DFT results

compound & space group & case & method & remark & result & experimental value \\
\hline
Zr$_2$HgN & #194 & (10$\bar{1}$0) facet & r²SCAN & - & work function 3.88 eV & - \\
Mg$_{17}$GaAl$_{11}$ & #8 & - & MS2 & - & volume 19.7 Å³/atom & - \\
Ga2Al3O8 & C2/m & - & GGA-PBEsol & - & energy of formation -2.44 eV/atom & - \\
Zr$_6$NiGa$_2$ & #189 & - & r2SCAN+rVV10 & the magnetic order is undecided & net moment 0.07 μB/atom & - \\
Au$_2$InGa & #11 & neutral gallium vacancy (V$_{\mathrm{Ga}}$), Ga-rich conditions & r2SCAN+rVV10 & - & defect formation energy 1.00 eV & - \\
ScTi & #57 & - & a learned potential, on slabs that it relaxed and DFT didn't & - & mean surface energy of the equilibrium shape, from slabs that a learned potential relaxed and DFT didn't 1.602 J/m²; share of the equilibrium shape on its main form of face, from slabs that a learned potential relaxed and DFT didn't 32 %; flatness of the equilibrium shape, from slabs that a learned potential relaxed and DFT didn't 1.36; elongation of the equilibrium shape, from slabs that a learned potential relaxed and DFT didn't 1.02; sphericity of the equilibrium shape, from slabs that a learned potential relaxed and DFT didn't 0.93 & - \\
Bi$_{15}$Zr$_{16}$AsO$_{56}$ & #166 & - & r²SCAN & - & net moment 0.00 μB/atom & - \\
Li$_2$BeSiO$_4$ & #7 & neutral silicon vacancy (V$_{\mathrm{Si}}$) & r²SCAN & - & change of the net moment by a vacancy 0.00 μB & - \\
Lu$_3$Pt$_4$ & #148 & - & r2SCAN+rVV10 & - & shear modulus 37 GPa; Young's modulus 103 GPa & - \\
Mg$_3$HgSe$_4$ & #215 & - & r²SCAN & - & volume 27.0 Å³/atom & - \\
La$_4$Al$_2$O & #139 & - & r²SCAN & - & share of the equilibrium shape on {001} 26.8 % & - \\
ThRu$_3$Si$_2$ & #191 & - & r²SCAN & - & shear modulus 98 GPa; Young's modulus 255 GPa & - \\
NaSbTe$_2$ & #166 & - & G0W0 with spin-orbit coupling & - & theoretical band gap 1.10 eV & NaSbTe2 (alloy, Fm-3m): band gap = 0.47 eV \\
FeGa4Al & I4/mcm & - & r²SCAN & - & energy of the cheapest swap of two unlike atoms 0.11 eV & - \\
Li$_4$TeO$_5$ & #2 & - & r²SCAN & - & volume 9.1 Å³/atom & volume = 9.12 Å³/atom (diffraction) \\
Mg$_3$MnO$_4$ & #166 & - & r2SCAN+U & - & bulk modulus 164 GPa & - \\